DFT results

r²SCAN+U gives CaCeMoO6 (P-1) (no spin) a formation energy per atom of -3.0 eV atom⁻¹.

r²SCAN+U gives Ni6Sb2O11 (P-1, no. 2) a theoretical lowest direct bandgap of 2.36 eV.

r2SCAN gives AgCuSe (Cmcm) a formation energy per atom of -0.1 eV atom⁻¹.

r2SCAN predicts that Li4OsTaO7 (P1) has a volume per atom of 10 Å^3/atom.

r2SCAN gives SbSI (Pnma) a volume per atom of 32 Å^3/atom. Experimentally, SbSI (Pnma) has a volume of 29.49 Å³/atom (diffraction).

PBE predicts that FeCo2S6 (Pnnm, no. 58) has a magnetic moment of 0.2 μB per atom.

r2SCAN predicts that Cs2NaAlF6 (Fm-3m) (no spin) has a volume per atom of 16 Å^3/atom. Experiment gives Cs2NaAlF6 (R-3m) a volume of 16.46 Å³/atom (diffraction).

r2SCAN predicts that ordered K1.5Na0.5PtC2 (P63mc, no. 186) has a magnetic moment of 0.0 μB per atom.